Within DFT-r2SCAN, Zn6SSe2Te3 in Amm2 is found to have an atomic volume of 25.0 Å3/atom.
B4N2PAs in P3m1 was studied in DFT-r2SCAN, where its atomic volume equals 9.3 Å3/atom.
Within DFT-r2SCAN, Cd2Mg6S5Te3 in P3m1 is found to have an atomic volume of 27.0 Å3/atom.
Experimentally, CClN (Pmmn) at ambient pressure has a volume of 21.63 Å³/atom (diffraction). Within r2SCAN+D3(BJ), CClN in I4mm, no. 107 (under 3 GPa pressure) is found to have an atomic volume of 18.5 Å3/atom.
Pb<sub>2</sub>SnZnSe<sub>4</sub> in Pm, no. 6 was studied in PET-OMat-S (machine-learned potential), where its atomic volume equals 33.0 Å3/atom.
In the lab, SiS2 (I-42d) shows a volume of 21.34 Å³/atom (diffraction). SiS<sub>2</sub> (silicon disulfide) in C2/m, no. 12 was studied in rev-vdW-DF2, where its atomic volume equals 17.4 Å3/atom.
Sc<sub>3</sub>CuO in Cmcm, no. 63 (+2% [100] uniaxial strain) was studied in DFT-PBEsol, where its atomic volume equals 15.8 Å3/atom.
Within DFT-PBEsol, Ru<sub>2</sub>TaVO<sub>8</sub> in Imm2, no. 44 (biaxial ε<sub>∥</sub> = -1.2%, (010) plane) is found to have an atomic volume of 10.2 Å3/atom.
MgCo2O3 in C2/m was studied in DFT-PBEsol, where its atomic volume equals 9.2 Å3/atom.
Within DFT-PBEsol, Nb<sub>5</sub>Sn in Cmmm, no. 65 is found to have an atomic volume of 18.0 Å3/atom.
Sr<sub>3</sub>Au<sub>2</sub>Sn<sub>3</sub>Pb in P-1, no. 2 (ordered P1 structure with 0% unlike-atom pairs) was studied in PET-OMAD-S (machine-learned potential), where its atomic volume equals 28.2 Å3/atom.
Within SevenNet-0 (machine-learned potential), Ti<sub>5</sub>MoCo<sub>4</sub> in P4/mmm, no. 123 (biaxial ε<sub>∥</sub> = +0.75%, (001) plane) is found to have an atomic volume of 13.8 Å3/atom.
Within PET-OMAD-S (machine-learned potential), Sr<sub>2</sub>Pt<sub>3</sub>LiBi<sub>4</sub> in P-4m2, no. 115 is found to have an atomic volume of 25.1 Å3/atom.
Experiment gives unstrained C7H4Br2O (P21/m) a volume of 12.96 Å³/atom (123 K, diffraction). Within rVV10, C<sub>7</sub>H<sub>4</sub>Br<sub>2</sub>O in P2<sub>1</sub>/m, no. 11 (biaxial ε<sub>∥</sub> = +1.5%, (010) plane) is found to have an atomic volume of 12.9 Å3/atom.
Within PET-OMat-S (machine-learned potential), Zn<sub>2</sub>Si<sub>2</sub>P<sub>3</sub>Bi in C2, no. 5 is found to have an atomic volume of 21.9 Å3/atom.
Within DFT-PBEsol, Pb6Ge4Se4TeS5 in Pm is found to have an atomic volume of 25.0 Å3/atom.
Within DFT-r2SCAN, Nb<sub>5</sub>Ir<sub>4</sub>Pd in P4/mmm, no. 123 is found to have an atomic volume of 15.9 Å3/atom.
SnGePb<sub>4</sub> in P3m1, no. 156 was studied in DFT-PBEsol, where its atomic volume equals 36.9 Å3/atom.
GeSi<sub>2</sub> in P-3m1, no. 164 (biaxial ε<sub>∥</sub> = +1.2%, (0001) plane) was studied in DFT-r2SCAN, where its atomic volume equals 21.4 Å3/atom.
KLaHf<sub>2</sub>O<sub>6</sub> in Amm2, no. 38 was studied in DFT-r2SCAN, where its atomic volume equals 13.7 Å3/atom.
Within DFT-r2SCAN, Sr<sub>4</sub>In<sub>2</sub>Ag<sub>6</sub>Sn<sub>3</sub>Ge<sub>5</sub> in Fmm2, no. 42 is found to have an atomic volume of 23.7 Å3/atom.
Mo<sub>5</sub>Al<sub>2</sub>C<sub>2</sub>N in R-3m, no. 166 (under 5 GPa pressure) was studied in PET-OMAD-S (machine-learned potential), where its atomic volume equals 12.1 Å3/atom.
MgTiGe2O7 in C2, #5 was studied in DFT-r2SCAN, where its atomic volume equals 11.7 Å3/atom.
In experiments on unstrained AgAlTe2 (I-42d), the volume is 29.31 Å³/atom (diffraction). Within DFT-r2SCAN, AgAlTe<sub>2</sub> (silver aluminum telluride) in I-42d, no. 122 (biaxial ε<sub>∥</sub> = -1.5%, (100) plane) is found to have an atomic volume of 30.3 Å3/atom.